DFT results

With PBE, we obtain for B2 AuZn (-2% biaxial strain in the (001) plane) a density of 13.48 g/cm³, a mean distance to the nearest neighbour of 2.760 Å, a shortest distance from Zn to its first shell of neighbours of 2.760 Å, a longest distance from Zn to its first shell of neighbours of 2.760 Å and a strain normal to the (001) plane of 3.744 %.

With PBEsol, we obtain for HfZrSe4 (P2_1/m, no. 11) a density of 6.087 g/cm³, a mean distance to the nearest neighbour of 2.585 Å, a lattice constant a of 7.455 Å, a lattice constant b of 5.306 Å, a lattice constant c of 8.078 Å and a β of the conventional cell of 90.06 °.

Calculations on Ag3BiO3 (R3c, no. 161) with PBEsol yield a density of 8.483 g/cm³, a mean distance to the nearest neighbour of 2.095 Å, a lattice constant a of 9.219 Å, a lattice constant c of 9.265 Å and a mean distance from the Bi site to its 3 nearest neighbours of 2.130 Å.

With PBE, we obtain for Ta2NbSi6 (C222, no. 21) a density of 7.834 g/cm³, a mean distance to the nearest neighbour of 2.583 Å, a lattice constant a of 4.807 Å, a lattice constant b of 8.329 Å, a lattice constant c of 6.599 Å and a mean distance from the Nb site to its 10 nearest neighbours of 2.711 Å.

Calculations on rock-salt PbTe (Fm-3m, no. 225) with PBEsol yield a density of 8.368 g/cm³, a mean distance to the nearest neighbour of 3.215 Å, a lattice constant a of 6.429 Å and a mean distance from the Pb site to its 6 nearest neighbours of 3.215 Å. As measured, it has a density of 8.16 g/cm³ (300 K) and a = 6.46 Å (cubic, 298 K).

With r2SCAN, we obtain for SrAl4 (I4/mmm, no. 139) a density of 2.926 g/cm³, a mean distance to the nearest neighbour of 2.799 Å, a lattice constant a of 4.451 Å, a lattice constant c of 11.20 Å and a mean distance from the Sr site to its 16 nearest neighbours of 3.493 Å. When it is measured, the density is 2.948 g/cm³ (X-ray density) and a = 4.46 Å (BaAl4 type (D1_3), X-ray diffraction).

With r2SCAN, we obtain for HfZrSiPd (Pm, no. 6) a density of 9.186 g/cm³, a mean distance to the nearest neighbour of 2.639 Å, a lattice constant a of 5.240 Å, a lattice constant b of 3.884 Å, a lattice constant c of 7.554 Å and a β of the conventional cell of 108.1 °.

Calculations on GaSc3N4 (P4/mmm) with PBE yield a density of 4.837 g/cm³, a mean distance to the nearest neighbour of 2.193 Å, a lattice constant a of 3.169 Å, a lattice constant c of 8.909 Å and a mean distance from the Ga site to its 6 nearest neighbours of 2.222 Å.

With PBEsol, we obtain for AgCuAuSn (F-43m, no. 216) a density of 11.82 g/cm³, a mean distance to the nearest neighbour of 2.811 Å, a lattice constant a of 6.493 Å and a mean distance from the Au site to its 8 nearest neighbours of 2.811 Å.

With LDA, we obtain for BeGeP2 (R3m, no. 160) a density of 3.517 g/cm³, a mean distance to the nearest neighbour of 2.181 Å, a lattice constant a of 3.641 Å, a lattice constant c of 17.72 Å and a mean distance from the P site to its 4 nearest neighbours of 2.239 Å.

With PBE, we obtain for β-FeB (remark: doubtful) a density of 6.760 g/cm³, a mean distance to the nearest neighbour of 1.993 Å, a lattice constant a of 4.633 Å, a lattice constant b of 2.553 Å, a lattice constant c of 5.537 Å and a mean distance from the B site to its 8 nearest neighbours of 2.073 Å. Experimentally, FeB (Pnma) has a density of 6.73 g/cm³ (orthorhombic) and a = 5.502, b = 2.948, c = 4.06 Å (300 K, diffraction, on the paper's own axes).

With PBE, we obtain for YAg3 (Fm-3m) a density of 8.237 g/cm³, a mean distance to the nearest neighbour of 3.000 Å, a lattice constant a of 6.929 Å and a mean distance from the Ag site to its 8 nearest neighbours of 3.000 Å.